Simulation summary

## Ta2O5 (space group Pbam, orthorhombic)
PBE results
cell volume per atom: 18 Å3/atom
experiment: Ta2O5 (Pmmm): volume = 12.73 Å³/atom (diffraction)

## AgO (space group P2_1/c, monoclinic)
PBE results
remark: without LO-TO splitting
maximum zone-center phonon frequency (no LO-TO splitting): 518 cm-1

## Pb2ZrGeO6 (space group Amm2, orthorhombic), Amm2 ordered phase, 50% dissimilar pairs
LAK results
average electron effective mass: 0.42 m_e

## ZrTiSe4 (space group P2/m, monoclinic), +3% biaxial strain parallel to (100)
PBE+D3(BJ) results
energy relative to the unstrained structure: 14.78 meV atom⁻¹
average in-plane stress (tensile positive): 3.495 GPa

## rhombohedral Sb (space group R-3m, rhombohedral)
PBE results
cell length a: 4.379 angstrom
c: 11.48 angstrom
mass per unit volume: 6.363 g/cm^3
average nearest-neighbor distance ⟨dNN⟩: 2.954 angstrom
experiment: a = 4.301, c = 11.222 Å (A7), density = 6.69 g/cm³ (grey)

## SnGe3S4 (space group Pm, monoclinic), -1% [100] uniaxial strain
PET-OMAD-S (machine-learned potential) results
cell volume per atom: 21 Å3/atom

## MnPtSb (space group F-43m)
AM05 results
total magnetic moment per atom: 1.3 Bohr magnetons per atom
experiment: saturation moment per atom = 1.38 μB (C1b)

## TlGaTe2, nanosheet, εyy = +1.5%, other strain components zero, y in-plane and ⊥ shortest lattice vector
PBE results
theoretical lowest direct band-gap energy E_dir: 0.634 eV